Simulation summary

Within PET-MAD-S 1.6 (machine-learned potential), BiSb (space group R3m) is found to have a K$_0$ of 31 GPa.
Ta$_2$CoZn (space group P4/mmm) was studied in LDA, where its calculated bandgap equals 0.00 eV.
Within HSE06@PBE, Ga$_4$Se$_3$S (space group Cm) is found to have a calculated bandgap of 1.89 eV.
Fe$_6$InSb (space group P4/mmm) ((001) in-plane biaxial strain of +3.6%, no out-of-plane cell relaxation) was studied in HSE06, where its DOS within ~0.2 eV of E$_F$ equals 0.388 states/eV per atom, its spin polarization near the Fermi level equals -53.64 %, its maximum spin magnetic moment on a single atom equals 3.220 μB, its strain energy equals 24.97 meV atom⁻¹ and its mean in-plane stress σ$_∥$ (positive = tensile) equals 6.822 GPa.
Within rev-vdW-DF2, Te$_2$O$_2$SeS (space group Pm) (remark: doubtful: it relaxed to a cell whose proportions differ from the given one's by over 8%) is found to have an Im(ñ) at 193 nm of 1.466.
Within r2SCAN, BaSrGa$_2$ (space group P$\bar{1}$) (P$\bar{1}$ atomic arrangement with 67% mixed pairs) is found to have a mean nearest-neighbour distance of 2.976 angstrom.
Ir$_4$CoAl$_5$ (space group P4/mmm) was studied in LDA, where its calculated bandgap equals 0.00 eV.
dicobalt nitride (Co$_2$N) (space group P$\bar{3}$1m) was studied in MACE-MPA-0 (machine-learned potential), where its volume equals 9.0 Å³ per atom. As measured, Co2N (Pnnm) has a volume of 9.52 Å³/atom (diffraction).
Rb$_4$HfSe$_4$ (space group I$\bar{4}$2m) (+1.5% (001) biaxial strain) was studied in r2SCAN, where its volume equals 50.7 Å³ per atom.
Within LDA, Ta2HfS2Se4 (space group P3m1) is found to have a DOS within ~0.2 eV of E$_F$ of 0.599 states/eV per atom.
Within OFR2, FeRh4Si2 (space group R-3m) is found to have a heat of formation of -0.59 eV per atom.
Y$_2$C$_3$N$_6$ (space group R$\bar{3}$c) (+3.6% (0001) biaxial strain) was studied in PBEsol, where its strain energy equals 11.42 meV atom⁻¹ and its mean in-plane stress σ$_∥$ (positive = tensile) equals 3.281 GPa.
FeCo$_5$Pd (space group R3m) (-2.4% uniaxial deformation along [11$\bar{2}$0]) was studied in PBEsol, where its cell parameter a equals 2.533 angstrom, its c-axis length equals 42.92 angstrom, its crystallographic density D$_x$ equals 9.713 g/cm3, its mean nearest-neighbour distance equals 2.438 angstrom, its shortest Co nearest-neighbour distance equals 2.420 angstrom and its longest Co–neighbour distance in the first coordination sphere equals 2.641 angstrom.
Pb$_4$CdTe$_5$ (space group C2/m) (at 6 GPa) was studied in r2SCANh, where its calculated bandgap equals 0.58 eV.
Within r2SCAN+D3(BJ), WMo$_2$TaSe$_8$ (space group P3m1) is found to have a volume of 20.9 Å³ per atom.
Al$_4$NAsSb$_2$ (space group P3m1) (same cell size and shape as Ga$_4$NAsSb$_2$) was studied in OFR2, where its DOS within ~0.2 eV of E$_F$ equals 0.150 states/eV per atom.
Hf$_2$SnV$_2$S$_{10}$ (space group P$\bar{3}$m1) was studied in r2SCAN+rVV10, where its maximum spin magnetic moment on a single atom equals 1.304 μB.
Within r2SCAN, Ni$_7$Ag (space group Fm$\bar{3}$m) is found to have a crystallographic density D$_x$ of 9.468 g/cm3, a mean nearest-neighbour distance of 2.524 angstrom, a cell parameter a of 7.139 angstrom and an average distance from the Ni site to its 12 nearest neighbors of 2.524 angstrom.
Within LDA, InGa$_3$As$_2$P$_2$ (space group Pmm2) (remark: doubtful: it includes the strain energy of another functional's geometry) is found to have a heat of formation of -0.30 eV per atom.
Within LDA, Ni$_2$CuIn (space group P4/mmm) is found to have a DOS within ~0.2 eV of E$_F$ of 0.333 states/eV per atom.
Within SCAN, CaTlInPbCl6 (space group R3) (on the lattice of CaTlInPbBr6) is found to have a calculated bandgap of 3.75 eV.
Ac$_2$SeTeBr$_2$ (space group P$\bar{3}$m1) was studied in PBEsol, where its directional harmonic mean hole mass ⟨1/m$_h$*⟩⁻¹ equals 0.327 m_e.
Within PBEsol, FeAu (space group Pm$\bar{3}$m) (remark: not the ground state) is found to have a heat of formation of 0.27 eV per atom.
Within r2SCAN-L, Ta$_5$W$_3$ (space group Im$\bar{3}$m) is found to have a DOS within ~0.2 eV of E$_F$ of 0.949 states/eV per atom.
Within r2SCAN+D3(BJ), TiSn$_2$Te$_6$ (space group R$\bar{3}$) (R3 atomic arrangement with 67% mixed pairs) is found to have a heat of formation of -0.33 eV per atom.
Within r2SCAN, Ag2HgGeSe4 (space group Pmn21) (+1% biaxial strain in the (001) plane) is found to have a volume of 26.9 Å³ per atom.
Within r2SCAN+D3(BJ), monoclinic benzene (C$_6$H$_6$) (space group P2$_1$/c) (at 0.5 GPa) is found to have an electron effective mass of 1.31 m_e.
Ge3As2Sb (space group C2/m) (+3% biaxial strain in the (001) plane) was studied in optPBE-vdW, where its strain energy equals 11.00 meV atom⁻¹ and its mean in-plane stress σ$_∥$ (positive = tensile) equals 2.092 GPa.
In$_2$CO (space group R$\bar{3}$m) (-0.8% (0001) biaxial strain) was studied in r2SCAN, where its calculated bandgap equals 0.00 eV.
C$_4$H$_5$ClN$_2$O$_4$ (space group P2$_1$/c) (at 3 GPa) was studied in HSE06+D3, where its longest Cl–neighbour distance in the first coordination sphere equals 1.434 angstrom and its relative change in volume ΔV/V$_0$ equals -11.37 %.
Within PBEsol, Nb$_5$B$_6$ (space group Cmmm) ((100) in-plane biaxial strain of -2.4%, no out-of-plane cell relaxation) is found to have a DOS within ~0.4 eV of E$_F$ of 0.257 states/eV per atom, a strain energy of 28.62 meV atom⁻¹ and a mean in-plane stress σ$_∥$ (positive = tensile) of -18.91 GPa.
Within EAM (force field), AgPt$_7$ (space group R$\bar{3}$m) is found to have a lowest Γ-point phonon frequency excluding acoustic modes (imaginary reported as negative) of 24.93 cm⁻¹.